Simulation summary

Be2(BO3)(OH)·H2O (space group No. 1); r²SCAN+rVV10; atomic volume 8.1 Å³ per atom
Mn2CaO4 marokite; r²SCAN+U; atomic volume 10.9 Å³ per atom [experiment: volume = 10.84 Å³/atom (280 K, diffraction)]